TiSmO3Cl in C2/m, monoclinic was studied in r²SCAN (remark: 4f levels left out), where its slope of E_g versus pressure equals 16.5 meV/GPa, its theoretical hydrostatic deformation potential of the gap (dE_g/dlnV) equals -1.56 eV, its theoretical direct-gap volume deformation potential a_V equals -1.43 eV and its bulk modulus (K) equals 94.5 GPa. AgBaSeF in P4/nmm, tetragonal was studied in r²SCAN, where its slope of E_g versus pressure equals 51.5 meV/GPa, its theoretical hydrostatic deformation potential of the gap (dE_g/dlnV) equals -2.68 eV, its theoretical direct-gap volume deformation potential a_V equals -2.68 eV and its bulk modulus (K) equals 52.0 GPa. Cu2FeSiSe4 in I-42m was studied in r²SCAN, where its slope of E_g versus pressure equals -6.3 meV/GPa, its theoretical hydrostatic deformation potential of the gap (dE_g/dlnV) equals 0.45 eV, its theoretical direct-gap volume deformation potential a_V equals 0.83 eV, its d ln M/d ln V equals 0.14 and its bulk modulus (K) equals 71.5 GPa. Within r2SCAN+rVV10, BPN3H9 in P21/c, monoclinic is found to have a slope of E_g versus pressure of 161 meV/GPa, a theoretical hydrostatic deformation potential of the gap (dE_g/dlnV) of -1.81 eV, a theoretical direct-gap volume deformation potential a_V of -2.03 eV and a bulk modulus (K) of 11.3 GPa. Within r2SCAN+U, VCoO3 in P-1, triclinic is found to have a slope of E_g versus pressure of -10.0 meV/GPa, a theoretical hydrostatic deformation potential of the gap (dE_g/dlnV) of 1.82 eV, a theoretical direct-gap volume deformation potential a_V of 2.04 eV, a d ln M/d ln V of 0.20 and a bulk modulus (K) of 183 GPa. Ti3VSb2P6O24 in R3, rhombohedral was studied in r2SCAN+U, where its slope of E_g versus pressure equals 8.1 meV/GPa, its theoretical hydrostatic deformation potential of the gap (dE_g/dlnV) equals -0.56 eV, its theoretical direct-gap volume deformation potential a_V equals -0.58 eV, its d ln M/d ln V equals 0.06 and its bulk modulus (K) equals 69.7 GPa. Within r2SCAN+rVV10, CaSn5Se6 in C2/m is found to have a slope of E_g versus pressure of -64.0 meV/GPa, a theoretical hydrostatic deformation potential of the gap (dE_g/dlnV) of 3.47 eV, a theoretical direct-gap volume deformation potential a_V of 3.47 eV and a bulk modulus (K) of 54.2 GPa. WAlBa2O6 in I4/mmm, tetragonal was studied in r2SCAN+U, where its slope of E_g versus pressure equals -12.4 meV/GPa, its theoretical hydrostatic deformation potential of the gap (dE_g/dlnV) equals 2.17 eV, its theoretical direct-gap volume deformation potential a_V equals 2.17 eV, its d ln M/d ln V equals 0.30 and its bulk modulus (K) equals 175 GPa. Within r²SCAN, RhDySr3O6 in R-3c, rhombohedral (remark: 4f levels left out) is found to have a slope of E_g versus pressure of 14.4 meV/GPa, a theoretical hydrostatic deformation potential of the gap (dE_g/dlnV) of -1.70 eV, a theoretical direct-gap volume deformation potential a_V of -1.88 eV and a bulk modulus (K) of 118 GPa. Within r²SCAN, SrBPO5 in P3121, trigonal is found to have a slope of E_g versus pressure of 46.3 meV/GPa, a theoretical hydrostatic deformation potential of the gap (dE_g/dlnV) of -4.54 eV, a theoretical direct-gap volume deformation potential a_V of -4.54 eV and a bulk modulus (K) of 98.0 GPa. Within r²SCAN, IrIn2O6 in P42/mnm, tetragonal is found to have a slope of E_g versus pressure of -3.6 meV/GPa, a theoretical hydrostatic deformation potential of the gap (dE_g/dlnV) of 0.66 eV, a theoretical direct-gap volume deformation potential a_V of 0.85 eV, a d ln M/d ln V of 1.02 and a bulk modulus (K) of 187 GPa. Ni(IO3)2·2H2O in Pbca, orthorhombic was studied in r2SCAN+rVV10, where its slope of E_g versus pressure equals -113 meV/GPa, its theoretical hydrostatic deformation potential of the gap (dE_g/dlnV) equals 3.17 eV, its theoretical direct-gap volume deformation potential a_V equals 3.17 eV, its d ln M/d ln V equals -0.03 and its bulk modulus (K) equals 28.0 GPa. TaRhCa2O6 in P21/c, monoclinic was studied in r²SCAN, where its slope of E_g versus pressure equals 13.5 meV/GPa, its theoretical hydrostatic deformation potential of the gap (dE_g/dlnV) equals -2.54 eV, its theoretical direct-gap volume deformation potential a_V equals -2.41 eV and its bulk modulus (K) equals 188 GPa. C6H8Cl2N2Pd in P2/c, monoclinic was studied in r2SCAN+rVV10, where its slope of E_g versus pressure equals -93.5 meV/GPa, its theoretical hydrostatic deformation potential of the gap (dE_g/dlnV) equals 1.52 eV, its theoretical direct-gap volume deformation potential a_V equals 1.43 eV and its bulk modulus (K) equals 16.3 GPa. Within r2SCAN+rVV10, Cs3BS3 in P21/c, monoclinic is found to have a slope of E_g versus pressure of -21.6 meV/GPa, a theoretical hydrostatic deformation potential of the gap (dE_g/dlnV) of 0.35 eV, a theoretical direct-gap volume deformation potential a_V of 0.11 eV and a bulk modulus (K) of 16.3 GPa. Within r2SCAN+U, Mn3Ca2O8 in C2/m, monoclinic is found to have a slope of E_g versus pressure of 18.6 meV/GPa, a theoretical hydrostatic deformation potential of the gap (dE_g/dlnV) of -2.66 eV, a theoretical direct-gap volume deformation potential a_V of -2.44 eV, a d ln M/d ln V of 0.42 and a bulk modulus (K) of 143 GPa. Experiment gives it a bulk modulus of 130 GPa (monoclinic layered, 120 K, high-pressure neutron powder diffraction).